Computed values

| compound | space group | case | observed | theory | remark | result |
|---|---|---|---|---|---|---|
| TiSiO4 | I4_1md | substitutional vanadium on the Ti site, 25% V | - | DFT-PBE | doubtful | largest spin moment on one atom 0.983 μB |
| Ba2Mn2OSe2F2 | I4/mmm | (100) surface plane, 4.2 Å film | - | DFT-PBEsol | - | largest spin moment on one atom 3.898 μB |
| Ni2SiO4 | Fd-3m | - | Ni2SiO4 (Pnma): ordered moment 2.03 μB (for Ni, 2 K, neutron powder diffraction) | DFT-PBE | - | largest spin moment on one atom 1.576 μB |
| TiVO4 | Pmn2_1 | - | - | HSE06+D3(BJ)-ATM | - | largest spin moment on one atom 0.762 μB |
| LaYAl2O6 | R32 | substitutional Cd on the Al site, 1 in 8 | - | DFT (LDA) | doubtful: the cell's symmetry or starting geometry may have kept it from a lower structure | largest spin moment on one atom 0.133 μB |
| Mn3O4 | I41/amd | - | ordered moment 3.17 μB (hausmannite, for Mn, 29 K, octahedral B' site) | DFT-PBE | not the ground state | largest spin moment on one atom 3.874 μB |
| TiWCN | P3m1 | - | - | DFT-HSE06 | - | largest spin moment on one atom 0.726 μB |
| MnPS3 | C2/m | - | ordered moment 4.43 μB (for Mn, by neutron diffraction) | DFT (LDA) | not the ground state | largest spin moment on one atom 4.013 μB |
| GdPd2P2 | I4/mmm | - | - | PBE+U | - | largest spin moment on one atom 6.887 μB |
| Sr6MgCdIr2O12 | R32 | - | - | DFT (LDA) | - | largest spin moment on one atom 0.338 μB; energy of mixing from Sr3CdIrO6 and Sr3MgIrO6 in the R-3c structure 2.794 meV/atom |
| MnS2 | Pa-3 | (001) surface, 5.4 Å film | - | DFT-PBEsol | - | largest spin moment on one atom 2.856 μB |
| LiSiNO | Pca21 | Cd substituting for Li, 1 in 8 | - | mBJ | - | largest spin moment on one atom 0.296 μB |
| ScAl2N3 | P6_3mc | neutral Sc self-interstitial, 48-atom cell | - | DFT-r2SCAN | doubtful | largest spin moment on one atom 0.336 μB |
| HfTiV2O8 | Cm | - | - | DFT-PBE | - | largest spin moment on one atom 1.049 μB |
| Eu2Cl3F | Pn-3m | - | - | DFT-PBEsol | - | largest spin moment on one atom 6.683 μB |
| CuSeO4 | Cmcm | - | CuSeO4 (Pnma): ordered moment 0.9 μB (for Cu, give or take 0.1, at 7.2 K, by neutron diffraction, on a powder) | DFT-PBEsol | - | largest spin moment on one atom 0.634 μB |